1. InSnSb in P6₃mc, under uniaxial strain of -1.2% in the [0001] direction: HSE computed band gap 0.00 eV
2. PbGe₄SiN₈ in R3m: SCAN+rVV10 computed band gap 1.09 eV
3. Mn in R-3m, -2% equibiaxial strain in (0001): HSE computed band gap 0.00 eV; vs experiment: unstrained Mn (P4132): band gap = 0 eV (a metal, no gap)
4. Zr₂S₂SeTe in Cm: HSE06+D3(BJ) computed band gap 0.77 eV